Simulation summary

orthorhombic KY2F7 (#65) by mBEEF => atomic volume 17.1 Å³/atom
tetragonal ordered TiSiTe0.5Se0.5 (#99) by r2SCAN (remark: doubtful: it relaxed to a cell whose proportions differ from the given one's by over 8%) => electronic density of states near the Fermi level (within about 0.2 eV) 0.265 states/eV per atom, G_Hill 41.77 GPa, Young's modulus (Voigt–Reuss–Hill average) 98.08 GPa, C11 217.1 GPa, C12 53.65 GPa, C13 23.10 GPa
RbSnH (P21/m), on the lattice of KSnH by PBEsol => computed lowest direct bandgap 0.681 eV
rhombohedral LiSr2O6I (#148) by HSE06 => computed lowest direct bandgap 4.548 eV
tetragonal Al2GeO (#122) by PBEsol => ΔE_f -0.95 eV atom⁻¹
orthorhombic ordered ScGa0.5Al0.5 (#51) by BEEF-vdW => ΔE_f -0.51 eV atom⁻¹
CoSnF6 (R-3) by PET-OMat-S (machine-learned potential) => atomic volume 14.5 Å³/atom [experiment: volume = 13.65 Å³/atom (diffraction)]
rhombohedral ordered In0.8Ga0.2P0.4Sb0.6 (#160), -1% (0001) biaxial strain by HSE06 => atomic volume 29.5 Å³/atom
tetragonal TiAuIn2 (#123) by SOGGA11 => electronic density of states near the Fermi level (within about 0.4 eV) 0.587 states/eV per atom
Mg2H2O3 (P-3m1), -2% uniaxial strain along [11-20] by r²SCAN+D3(BJ) => elastic strain energy 2.217 meV atom⁻¹, uniaxial stress σ (positive in tension) -4.344 GPa
Ru2CuAl (Pmmm), on the lattice of Pt2CuAl by AM05 => electronic density of states near the Fermi level (within about 0.2 eV) 1.423 states/eV per atom, ⟨v_F⟩ 2.945 10⁵ m/s
GaAl4P4N (P1) by r2SCAN => hole effective mass m_h* harmonically averaged over directions 0.461 m_0, maximum zone-centre phonon frequency ω_max of the modelled cell 617.1 1/cm, enthalpy of mixing ΔH_mix from the I-4 end members GaAl4P5 and GaAl4N5 98.09 meV atom⁻¹